Calculated properties

Task: estimate the PBEsol with Hubbard-I f levels result for EuGa2Se4 (space group Fddd, no. 70) (geometry from r2SCAN plus rVV10 nonlocal correlation) (remark: probably, if the other bands' is wider than in PBEsol).
Answer: calculated E_gap 2.20 eV

Task: estimate the B3LYP result for AuTeI (space group P21/c) (remark: it relaxed far from the starting structure).
Answer: a 12.371 Å, lattice constant b 8.062 Å, c lattice constant 7.472 Å and β 91.68 degrees
Measurements on it find a = 7.313, b = 7.624, c = 7.255 Å (crystal structure determination, on the paper's own axes).

Q: What does PBE0 give for NaI (space group Fm-3m)?
A: The bulk elastic modulus is 16 GPa.
Experiment gives NaI (Fm-3m) a bulk modulus of 14.7 GPa (static compression).

Q: What does r²SCAN0 give for Ga4SnSe7 (space group Pc, no. 7)?
A: The calculated min. direct gap is 3.63 eV.
In the lab, Ga4SnSe7 (Pc) shows a band gap of 2.55 eV.

Q: What does revPBE+D3 give for orthorhombic GeSe (remark: D3 may have made this false)?
A: The static relative permittivity is 26.3.

Q: What does r²SCAN, corrected for spin-orbit coupling give for Cs3Cu2I5 (space group Pnma)?
A: The calculated min. direct gap is 2.82 eV.
Measurements on it find an optical gap of 4.1 eV (300 K, lowest peak of the photoluminescence excitation spectrum).

Q: What does r²SCAN+rVV10 give for Ca2ZnSi2O7 (space group P-421m)?
A: The static relative permittivity is 10.3.
When it is measured, the static permittivity is 11 (polycrystal, microwave measurement).

Q: What does r²SCAN+D4 give for rutile MgF2 (space group P42/mnm)?
A: The formation energy is -3.87 eV/atom.
As measured, MgF2 (P42/mnm) has a formation enthalpy of -1113 kJ/mol, or -3.845 eV/atom (298 K).

Q: What does revPBE give for Pr3Ga3Ge2O10S3 (space group P-62c, no. 190)?
A: The V/N is 16.5 Å³ per atom.

Q: What does HSEsol give for filled skutterudite LaFe4Sb12 (remark: in its own antiferromagnetic order)?
A: The net magnetic moment μ is 0.00 μ_B/atom.

Task: estimate the optB86b-vdW result for tetragonal LaOCl (space group P4/nmm).
Answer: a 4.095 Å and c lattice constant 6.896 Å
Experimentally, it has a = 4.107, c = 6.865 Å (powder X-ray diffraction).

Task: estimate the r²SCAN+rVV10 result for bcc Fe (space group Im-3m, no. 229).
Answer: longitudinal sound velocity 5.88 km s⁻¹, transverse acoustic velocity 2.95 km s⁻¹ and characteristic Debye temperature Θ 428 K
As measured, it has a longitudinal speed of sound of 5900 m/s (typical value), a transverse speed of sound of 3.2 km/s (isotropic average) and a Debye temperature of 470 K (α (bcc), ferromagnetic).